Simulation summary

According to DFT (PBE), the MoNbW(010) surface [Fmm2, no. 42] (slab thickness = 6.8 Å) has a ⟨d_NN⟩ of 2.734 angstrom, a film thickness (nucleus to nucleus) of 4.641 angstrom and a shortest nearest-neighbor distance of 2.694 angstrom. According to r2SCAN+D3(BJ), Be2Cd2Se3Te [Pmm2, no. 25] has a formation energy from the elements of -0.66 eV/atom. At the DFT (LDA) level, MgCdHgZnTe4 [I-4] shows a calculated widest DOS gap near the Fermi level E_F of 0.739 eV and a calculated HOMO-LUMO energy gap ΔE_HL of 0.739 eV. According to DFT (PBE), the (100) facet of CdSiO3 (cadmium metasilicate) [C2/m, no. 12] (slab thickness = 13.5 Å) has an E_surf of 0.08 J m-2. At the PW91 level, the β-manganese dioxide(100) surface (slab thickness = 4.5 Å) (remark: not the ground state) shows an E_surf of 0.98 J m-2. At the PBE+D3(BJ) level, Pt2SSe2Te [P3m1, no. 156] shows a N(E) within ~0.4 eV of E_F of 0.279 states/eV per atom. According to DFT (PBE), LaIn3 [Pm-3m] has a N(E) within ~0.2 eV of E_F of 0.566 states/eV per atom. At the DFT (r2SCAN) level, H4K2Na2S3Se [Cm, no. 8] shows a crystallographic density D_x of 1.994 g cm⁻³, a ⟨d_NN⟩ of 1.865 angstrom, a unit cell dimension a of 8.387 angstrom, a b-axis length of 9.538 angstrom, a unit-cell edge length c of 6.961 angstrom and a lattice parameter β (conventional cell) of 114.9 deg. According to PW91, the IrMo(11-20) surface [P-6m2, no. 187] (slab thickness = 9.6 Å) has an electron work function of 4.19 eV. According to PBE+D3, C3Si [P-4m2, no. 115] (biaxially strained by +1% in the (001) plane) has a calculated widest DOS gap near the Fermi level E_F of 1.725 eV and a calculated HOMO-LUMO energy gap ΔE_HL of 1.725 eV. At the DFT (PBE) level, the (100) surface of Sr2NiMoO6 [I4/m] (5.6 Å film) (remark: not the ground state) shows a calculated E_g of 0.67 eV. Experimentally, Sr2NiMoO6 (I4/m) has a band gap of 2.1 eV (nanostructure, optical absorption). At the DFT (r2SCAN) level, a (001) film of AuO2 (about 7 Å thick, with Sb for the outermost Au) shows a calculated E_g of 0.00 eV.